Calculated properties

| crystal | space group | case | functional | remark | result | measured |
|---|---|---|---|---|---|---|
| Zr2FeCo intermetallic | P4/mmm | - | MACE-MPA-0 (machine-learned potential) | - | modulus of rigidity (Hill average) 45.88 GPa; isotropic Young's modulus in the Voigt–Reuss–Hill (VRH) scheme 122.9 GPa; single-crystal elastic constant C11 216.9 GPa; single-crystal elastic constant C12 90.99 GPa; single-crystal elastic constant C13 85.33 GPa; single-crystal elastic constant C33 190.3 GPa | - |
| La4AgZn2Al | C2/m | C2/m order | DFT (r2SCAN) | doubtful: it includes the strain energy of another functional's geometry | formation energy from the elements -0.3 eV atom⁻¹ | - |
| ordered W0.25Mo0.75SSe0.5Te0.5 | P3m1 | ordering with P3m1 symmetry, 4% of pairs unlike | vdW-DF-cx | doubtful: it includes the strain energy of another functional's geometry | total energy minus that of the P3m1 configuration in which 0% of pairs are unlike -0.146 meV per atom | - |
| CaAsP2 | P-1 | - | hybrid DFT (HSE06) | - | cell volume per atom 21 Å^3/atom | - |
| Sb4S3 | R-3m | - | DFT (LDA) | - | formation energy from the elements -0.3 eV atom⁻¹ | - |
| Ag12Sn2BiPb intermetallic | I4/mmm | - | MACE-MPA-0 (machine-learned potential) | - | modulus of rigidity (Hill average) 14.22 GPa; isotropic Young's modulus in the Voigt–Reuss–Hill (VRH) scheme 39.64 GPa; single-crystal elastic constant C11 83.39 GPa; single-crystal elastic constant C12 47.45 GPa; single-crystal elastic constant C13 55.51 GPa; single-crystal elastic constant C33 74.86 GPa | - |
| TaW2SiGe | Pmc21 | - | BEEF-vdW | doubtful: it includes the strain energy of another functional's geometry | formation energy from the elements 0.0 eV atom⁻¹ | - |
| KMgBiI6 (potassium magnesium bismuth iodide) | P312 | - | DFT (r2SCAN) | - | cell volume per atom 44 Å^3/atom | - |
| L12 TiPd3 | Pm-3m | (111) in-plane biaxial strain of -1.2% | SevenNet-l3i5 (machine-learned potential) | - | cell volume per atom 15 Å^3/atom | unstrained TiPd3 (Pm-3m): volume = 13.94 Å³/atom (diffraction) |
| Ti5Rh4Co intermetallic | P4/mmm | - | DFT (PBEsol) | - | formation energy from the elements -0.7 eV atom⁻¹ | - |
| Ti6CuRhPt4 intermetallic | Fmmm | - | DFT (PBEsol) | doubtful: it relaxed to a cell whose proportions differ from the given one's by over 8% | electronic DOS in a window of about ±0.4 eV centered on the Fermi energy 1.015 states/eV per atom | - |
| CdPb2Br6 (cadmium lead bromide) | R-3m | - | hybrid DFT (HSE06) | - | electron band mass 0.38 m₀ | - |
| PbClI | Pnma | - | r2SCAN+rVV10 | doubtful: two programs disagree under rev-vdW-DF2 | length of lattice vector a 8.146 Å | - |
| CsUTiTe5 (cesium uranium titanium telluride) | Pmma | (001) in-plane biaxial strain of +0.8% | hybrid DFT (HSE06) | - | calculated E_gap 0.0 eV | - |
| TaAl intermetallic | P4/mmm | lattice fixed to that of TaRu | LAK | - | electronic DOS in a window of about ±0.2 eV centered on the Fermi energy 0.613 states/eV per atom; average Fermi velocity 5.712 10⁵ m/s | - |
| Ba3C (barium carbide) | Cmme | - | DFT (r2SCAN) | - | electronic DOS in a window of about ±0.2 eV centered on the Fermi energy 1.376 states/eV per atom | - |
| MnZnF4 | P-1 | - | r2SCAN+rVV10 | not the ground state | largest on-site spin moment 4.395 μB | - |
| thortveitite-type indium pyrosilicate | - | [001] axis strained uniaxially by +1.6% | BEEF-vdW | - | calculated minimum direct band gap 3.111 eV | - |
| Ca3Mo2O7 (calcium molybdenum oxide) | I4/mmm | lattice fixed to that of Ca3Mn2O7 | DFT (PBEsol) | - | electronic DOS in a window of about ±0.4 eV centered on the Fermi energy 0.332 states/eV per atom | - |
| Hf3In intermetallic | P63/mmc | - | DFT (PBEsol) | without LO-TO splitting | highest Γ-point phonon frequency 162 cm⁻¹ | - |
| Y2CrPt3Si4 (yttrium chromium platinum silicide) | P-4m2 | - | vdW-DF-C09 | doubtful: it includes the strain energy of another functional's geometry | formation energy from the elements -1.0 eV atom⁻¹ | - |
| CsAlSe2 (cesium aluminum selenide) | C2/c | - | DFT (PBEsol) | - | K_0 15 GPa | - |
| ordered Mg0.25Cd0.75Se0.75Te0.25 | Pmm2 | (001) in-plane biaxial strain of +0.5% | SOGGA | - | calculated E_gap 0.0 eV | - |
| Rb3SbO4 | Imm2 | - | PBEsol+D3 | - | directionally averaged hole effective mass (harmonic mean) 3.479 m₀ | - |
| ScHfBi intermetallic | I4/mmm | - | DFT (r2SCAN) | - | mass density 10.04 g/cc; average nearest-neighbor distance ⟨d_NN⟩ 3.003 Å; length of lattice vector a 4.213 Å; unit-cell parameter c 16.12 Å; average nearest-neighbor distance at the 12-coordinate Hf site 3.185 Å | - |
| C4H12F4O2Se2Sn2 | P-1 | - | optB88-vdW | - | calculated minimum direct band gap 4.007 eV | - |
| Ag2S3 (silver sulfide) | R-3m | under 5 GPa pressure | r2SCAN+D4 | - | cell volume per atom 17 Å^3/atom | - |
| RuGe (ruthenium germanide) | P6/mmm | - | PET-OMat-S (machine-learned potential) | - | cell volume per atom 17 Å^3/atom | - |
| Ir7Ni intermetallic | Fm-3m | [110] axis strained uniaxially by +1.5% | DFT (PBEsol) | - | magnetic moment 0.3 Bohr magnetons per atom | - |
| Pb4Ga4GeS12 | P-421c | +3.6% equibiaxial strain in (001), other strain components zero | hybrid DFT (HSE06) | - | average nearest-neighbor distance ⟨d_NN⟩ 2.377 Å; shortest Pb–neighbor distance in the first coordination shell 2.780 Å; longest Pb bond length in the first coordination shell 3.897 Å | - |
| BaLa2Co intermetallic | R-3m | - | hybrid DFT (HSE06) | - | Debye temperature from elastic constants 116.7 K | - |
| Zr4IrPdP2 (zirconium iridium palladium phosphide) | Pm | - | DFT (r2SCAN) | - | cell volume per atom 18 Å^3/atom | - |